monoclinic Ba4 O7 W1 (space group C2/c); HSE06; atomic volume: 17.4 Å³/atom
chalcopyrite CuInTe₂; r²SCAN+rVV10; atomic volume: 29.8 Å³/atom; vs experimental value: volume 29.33 Å³/atom (diffraction)
orthorhombic Ca1 Ni1 Si2 (space group Cmcm); r2SCAN; atomic volume: 16.7 Å³/atom
orthorhombic Al5 As5 Be2 Te5 Zn3 (space group P222₁); r2SCAN; atomic volume: 24.4 Å³/atom